First-principles data

Formula & Symmetry & System & Theory & Remark & Result & measured \\
\hline
monoclinic La₂YLuO₆ & Pm & +3% uniaxial strain along [100] & DFT (PBE) & - & cell length a 6.115 angstrom; lattice constant b 3.777 angstrom; lattice parameter c 6.546 angstrom; mass density 7.004 g cm⁻³; average nearest-neighbor distance 2.263 angstrom; shortest Lu nearest-neighbour distance 2.169 angstrom & - \\
hexagonal indium(II) telluride & P6̄m2 & -1.5% biaxial strain in the (0001) plane & PBE+D3(BJ) & - & cell length a 4.245 angstrom; lattice parameter c 17.49 angstrom; mass density 5.899 g cm⁻³; average nearest-neighbor distance 2.805 angstrom; shortest Te nearest-neighbour distance 2.836 angstrom; maximum first-shell bond length around tellurium 2.839 angstrom & unstrained InTe (tetragonal, I4/mcm): density 6.29 g/cm³ \\
orthorhombic Hf₄TiC₅ & Immm & -0.8% biaxial strain in the (100) plane & r2SCAN meta-GGA & - & cell length a 3.253 angstrom; lattice constant b 4.548 angstrom; lattice parameter c 16.06 angstrom; mass density 11.49 g cm⁻³; average nearest-neighbor distance 2.263 angstrom; shortest Hf nearest-neighbour distance 2.267 angstrom & - \\
orthorhombic SrGa₂In₂ & Imm2 & - & DFT (PBE) & doubtful & cell length a 4.592 angstrom & - \\
orthorhombic ScPb₂TaO₆ & Amm2 & +3% biaxial strain in the (100) plane & DFT (PBE) & - & cell length a 8.021 angstrom; lattice constant b 6.025 angstrom; lattice parameter c 6.129 angstrom; mass density 8.257 g cm⁻³; average nearest-neighbor distance 2.052 angstrom; shortest Sc nearest-neighbour distance 2.053 angstrom & - \\
orthorhombic sodium tantalum oxide & Pnma & -2% uniaxial strain along [001] & DFT (PBE) & - & cell length a 5.618 angstrom; lattice constant b 7.867 angstrom; lattice parameter c 5.417 angstrom; mass density 6.989 g cm⁻³; average nearest-neighbor distance 2.073 angstrom; shortest Ta nearest-neighbour distance 1.990 angstrom & NaTaO3 (Pnma): a = 5.658, b = 7.931, c = 5.588 Å (diffraction, on the paper's own axes); unstrained NaTaO3 (Pnma): density 7.127 g/cm³ (single crystal) \\
CrMoN2 & Cm & - & DFT (PBEsol) & - & cell length a 9.603 angstrom; lattice constant b 5.530 angstrom; lattice parameter c 5.372 angstrom; mass density 8.194 g cm⁻³; average nearest-neighbor distance 2.038 angstrom; angle β between the conventional lattice vectors a and c 90.16 deg & - \\
delta-WN & P-6m2 & +3% biaxial strain in the (0001) plane & DFT (PBEsol) & - & cell length a 2.933 angstrom; lattice parameter c 2.817 angstrom; mass density 15.66 g cm⁻³; average nearest-neighbor distance 2.202 angstrom; shortest W nearest-neighbour distance 2.202 angstrom; maximum first-shell bond length around tungsten 2.202 angstrom & unstrained WN (hexagonal, P-6m2): density 15940 kg/m³, or 15.94 g/cm³; unstrained WN (simple hexagonal, P-6m2): a = 2.893, c = 2.826 Å (298 K) \\
trigonal CSi₃ & P3m1 & - & DFT (PBE) & - & cell length a 3.411 angstrom; lattice parameter c 5.902 angstrom; mass density 2.688 g cm⁻³; average nearest-neighbor distance 2.034 angstrom; shortest Si nearest-neighbour distance 1.925 angstrom; maximum first-shell bond length around silicon 2.361 angstrom & - \\
monoclinic Sr₂SeSO₂ & Cc & +3% biaxial strain in the (001) plane & DFT (PBEsol) & - & cell length a 15.53 angstrom; lattice constant b 8.506 angstrom; lattice parameter c 9.588 angstrom; mass density 4.083 g cm⁻³; average nearest-neighbor distance 2.026 angstrom; shortest S nearest-neighbour distance 1.707 angstrom & - \\
Na2LiGdGa8 & P6/mmm & - & PBE+U & - & cell length a 4.414 angstrom; lattice parameter c 14.91 angstrom & - \\
hexagonal In₂GaAlO₆ & P6̄m2 & - & DFT (PBEsol) & - & cell length a 3.293 angstrom; lattice parameter c 11.98 angstrom; mass density 6.230 g cm⁻³; average nearest-neighbor distance 1.964 angstrom; shortest Al nearest-neighbour distance 1.875 angstrom; maximum first-shell bond length around aluminum 1.901 angstrom & - \\
WC-type niobium mononitride & - & - & DFT (PBEsol) & - & cell length a 2.934 angstrom; lattice parameter c 2.856 angstrom; mass density 8.340 g cm⁻³; average nearest-neighbor distance 2.215 angstrom & a = 2.95 Å (WC type, Nb-rich limit of homogeneity range); NbN (hexagonal): density 8.43 g/cm³ \\
Rh3Pb2Se2 & R-3m & - & r2SCAN meta-GGA & - & cell length a 5.774 angstrom; lattice parameter c 14.62 angstrom; mass density 10.39 g cm⁻³; average nearest-neighbor distance 2.568 angstrom & a = 5.721 Å (293 K, X-ray diffraction), density 10.76 g/cm³ (calculated from X-ray cell) \\
rhombohedral Li₄In₃GaSe₈ & R3m & +0.5% biaxial strain in the (0001) plane & DFT (PBE) & - & cell length a 8.409 angstrom; lattice parameter c 20.77 angstrom; mass density 4.206 g cm⁻³; average nearest-neighbor distance 2.497 angstrom; shortest Ga nearest-neighbour distance 2.330 angstrom; maximum first-shell bond length around gallium 2.580 angstrom & - \\
orthorhombic zinc germanium dinitride & - & +1.2% biaxial strain in the (001) plane & DFT (PBE) & - & cell length a 5.577 angstrom; lattice constant b 6.574 angstrom; lattice parameter c 5.220 angstrom; mass density 5.762 g cm⁻³; average nearest-neighbor distance 1.932 angstrom; shortest Zn nearest-neighbour distance 2.068 angstrom & ZnGeN2 (Pna21): a = 5.45 Å (powder, neutron diffraction, on the paper's own axes) \\